Simulation summary

DFT (r2SCAN) gives ZrNbIn in I4mm, no. 107 a volume of 20.8 Å³/atom.
DFT-PBEsol predicts that layered perovskite K2SrTa2O7 (under 6 GPa pressure) has a volume of 13.6 Å³/atom. In experiments on K2SrTa2O7 (I4/mmm) at ambient pressure, the volume is 14.42 Å³/atom (diffraction).
r2SCAN+SOC gives Sr3In2SnGe in Imm2, no. 44 a volume of 32.4 Å³/atom.
hybrid DFT (HSE06) gives Cd4SnTe5 in R-3m a volume of 28.7 Å³/atom.
DFT-PBEsol predicts that Ca2SeF2 in I4/mmm, no. 139 (remark: doubtful: it relaxed to a cell whose proportions differ from the given one's by over 8%) has a volume of 17.1 Å³/atom.
DFT-PBEsol gives In2Sn2BiSb in P-4m2, no. 115 a volume of 32.0 Å³/atom.
DFT (r2SCAN) predicts that YScIn2N4 in P4mm, no. 99 ((001) plane strained biaxially by -1%) has a volume of 12.7 Å³/atom.
PET-MAD-S 1.6 (machine-learned potential) gives Sr2Mg2CdAgSn4 in C222, no. 21 a volume of 27.2 Å³/atom.
DFT (r2SCAN) predicts that LiCuS in Cmcm has a volume of 14.8 Å³/atom.
MACE-MPA-0 (machine-learned potential) predicts that ZnAu2Al in P4/mmm, no. 123 has a volume of 16.3 Å³/atom.
DFT-PBEsol predicts that K2HgSnSe4 in I-42m, no. 121 (under 1 GPa pressure) has a volume of 26.7 Å³/atom. In the lab, K2HgSnSe4 (I-42m) at ambient pressure shows a volume of 28.27 Å³/atom (diffraction).
hybrid DFT (HSE06) gives Sc2Cu3Zn in P-3m1, no. 164 a volume of 15.9 Å³/atom.
DFT (r2SCAN) predicts that antiperovskite La3InO in Pm-3m (+0.75% uniaxial strain along [110]) has a volume of 26.4 Å³/atom.
hybrid DFT (HSE06) gives Ag2PbSiTe4 in I-42m, no. 121 a volume of 33.9 Å³/atom.
PET-OMat-S (machine-learned potential) predicts that Pb6Se5 in C2/m has a volume of 31.1 Å³/atom.
hybrid DFT (HSE06) predicts that SrGa2O4 in P2_1, no. 4 has a volume of 14.6 Å³/atom. Measurements on SrGa2O4 (P21/c) find a volume of 14.42 Å³/atom (diffraction).
hybrid DFT (HSE06) gives Zr2RuAl3 in R-3m, no. 166 a volume of 17.0 Å³/atom.
DFT (LDA) predicts that BaMg2SeS2 in Immm, no. 71 (uniaxial strain ∥ [001]: -1.5%) has a volume of 22.7 Å³/atom.
DFT (r2SCAN) predicts that zincblende InSb in F-43m, no. 216 has a volume of 35.2 Å³/atom. In experiments on it, the volume is 34.12 Å³/atom (diffraction).
r2SCAN+rVV10 predicts that Rh2AgGe in P4/mmm has a volume of 14.4 Å³/atom.
mBEEF gives ScPdAs in F-43m, no. 216 a volume of 18.8 Å³/atom.
DFT (r2SCAN) gives TaCu2Al in Fm-3m, no. 225 a volume of 13.9 Å³/atom.
DFT-PBEsol gives Cs2ZnSiTe4 in I-42m, no. 121 a volume of 35.2 Å³/atom.
MACE-MPA-0 (machine-learned potential) gives Pd9InSb2 in P-3m1, no. 164 a volume of 16.7 Å³/atom.
hybrid DFT (HSE06) gives TaAlAg4 in F-43m, no. 216 a volume of 17.9 Å³/atom.
DFT (LDA) gives Mo2S2SeTe in P3m1 a volume of 19.1 Å³/atom.
PET-OMat-S (machine-learned potential) predicts that Lu2O2Te in P-3m1, no. 164 ((10-10) plane strained biaxially by +1%) has a volume of 18.1 Å³/atom.
DFT-PBEsol predicts that ZrWNb2 in Fm-3m, no. 225 has a volume of 17.7 Å³/atom.
hybrid DFT (HSE06) predicts that SrCuBi in P6_3/mmc, no. 194 has a volume of 27.8 Å³/atom.
DFT (r2SCAN) predicts that ScCu3 in P6_3/mmc, no. 194 has a volume of 14.2 Å³/atom.
DFT (r2SCAN) predicts that D022-Mn3Ga (uniaxial strain ∥ [001]: -2%) has a volume of 13.2 Å³/atom.
SCAN gives Pd2CuAs in Fm-3m, no. 225 a volume of 14.1 Å³/atom.